## Ti2TaSb (P4/mmm)
HSE results
remark: doubtful: it includes the strain energy of another functional's geometry
formation energy: -0.39 eV/atom

## KNbO3 (P4mm), -4.5% uniaxial strain along [001]
GGA-PBEsol results
remark: doubtful: two programs disagree under PBEsol
uniaxial stress, positive in tension: -11.63 GPa

## Zn3Al2Te6 (R3)
r2SCAN+D4 results
mean electron effective mass: 0.17 m_e

## TiCo3B (Pm-3m), on the lattice of ZrCo3B
r²SCAN results
remark: doubtful
lowest optical phonon at the zone centre (negative if imaginary): 126.8 cm⁻¹

## dicesium zinc tetrachloride (Cs2ZnCl4) (I4/mmm)
PBEsol+D3(BJ) results
remark: without LO-TO splitting
highest zone-center phonon frequency: 227 cm-1

## chalcopyrite copper aluminum sulfide (I-42d), -3% biaxial strain in the (110) plane
GGA-PBEsol results
calculated band gap: 1.57 eV
experiment: unstrained CuAlS2 (chalcopyrite, I-42d): band gap = 3.5 eV (direct)

## Sc6Ir3Ni2Pd (Cmmm)
optB88-vdW results
density of states within about 0.4 eV of the Fermi level: 0.577 states/eV per atom

## TiNb5Sb2 (P-4m2)
GGA-PBEsol results
remark: doubtful
phonon-limited resistivity at 300 K: 123.2 μΩ cm

## Ti3Ge (Pm-3m)
PET-OMAD-S (machine-learned potential) results
shear modulus (Hill average): 30.12 GPa
Young's modulus (Hill average): 83.20 GPa
elastic constant C11: 130.8 GPa
elastic constant C12: 109.9 GPa
elastic constant C13: 110.0 GPa
elastic constant C33: 130.6 GPa

## Rb2AuAs (Cmcm)
AM05 results
lowest optical phonon at the zone centre (negative if imaginary): 38.07 cm⁻¹

## Au2HgGeTe4 (I-42m), on the lattice of Au2HgSiTe4
r²SCAN results
calculated band gap: 0.00 eV

## Pb3CdSSe3 (Cm)
HSE results
calculated band gap: 1.28 eV

## CsBeAs (P4/nmm)
WC results
calculated band gap: 0.66 eV

## Sr3Ti2SnO9 (P-3m1), -3.6% uniaxial strain along [11-20], other dimensions held
GGA-PBEsol results
calculated smallest direct gap: 2.797 eV

## ScRhCu2 (P4/mmm)
HSE results
remark: without LO-TO splitting
highest zone-center phonon frequency: 250 cm-1

## LiPtH (P4/mmm)
BEEF-vdW results
lowest optical phonon at the zone centre (negative if imaginary): -425.0 cm⁻¹

## ZnSiAs2 (R3m), -2% biaxial strain in the (11-20) plane
HSE results
calculated band gap: 0.00 eV
experiment: unstrained ZnSiAs2 (chalcopyrite, I-42d): band gap = 1.7 eV (298 K)

## NbTeSe4 (C2/c)
rVV10 results
density of states within about 0.4 eV of the Fermi level: 0.540 states/eV per atom
highest zone-centre vibration of the computed cell: 248.3 cm⁻¹

## K3AlGa2Sb3H3 (Cm)
MACE-MPA-0+D3(BJ) (machine-learned potential) results
volume: 24.7 Å³/atom

## ordered Ge0.75Sn0.25 (P-6m2)
GFN1-xTB (tight binding) results
volume: 26.4 Å³/atom

## InAl2BN4 (P-42m), +2.4% uniaxial strain along [001]
GGA-PBEsol results
remark: without LO-TO splitting
highest zone-center phonon frequency: 729 cm-1

## TaTe2H (R3m)
LDA results
remark: without LO-TO splitting
highest zone-center phonon frequency: 1022 cm-1

## BaSr2Y (P4/mmm)
r²SCAN results
density of states within about 0.2 eV of the Fermi level: 1.254 states/eV per atom
mean Fermi velocity: 1.906 10⁵ m/s
Drude plasma energy (mean over directions): 1.961 eV
Drude plasma energy (in the basal plane): 2.157 eV
Drude plasma energy (along c): 1.495 eV
resistivity times mean free path, ρλ (mean over directions): 32.36 10⁻¹⁶ Ω m²

## BaCaS2 (P63/mmc)
HISS results
calculated smallest direct gap: 4.087 eV

## AgCuAl2O4 (P-6m2), -3.6% biaxial strain in the (0001) plane
GGA-PBEsol results
volume: 9.8 Å³/atom

## Al2Se5 (C2/m), -1% uniaxial strain along [010]
r2SCAN+D3(BJ) results
remark: without LO-TO splitting
highest zone-center phonon frequency: 462 cm-1

## In3Al3NP5 (P3m1), +1.5% uniaxial strain along [1-100], other dimensions held
r²SCAN results
mean distance to the nearest neighbour: 2.347 Å
shortest distance from N to its first shell of neighbours: 2.173 Å
longest distance from N to its first shell of neighbours: 2.368 Å

## TaPt2 (I4/mmm)
PET-OMAD-S (machine-learned potential) results
elastic constant C44: 101.7 GPa
Poisson's ratio (Hill average): 0.384

## InN (F-43m), -1.6% biaxial strain in the (001) plane
AM05 results
lowest optical phonon at the zone centre (negative if imaginary): 439.6 cm⁻¹

## strontium stannate (SrSnO3) (Cmcm)
GGA-PBEsol results
volume: 13.2 Å³/atom
experiment: SrSnO3 (Pnma): volume = 13.07 Å³/atom (diffraction)

## Cs3NaW2O8 (P-3m1)
LC-ωPBE results
volume: 21.1 Å³/atom

## Cu3AsSe4 (P-43m), at 1 GPa
LDA results
remark: without LO-TO splitting
highest zone-center phonon frequency: 236 cm-1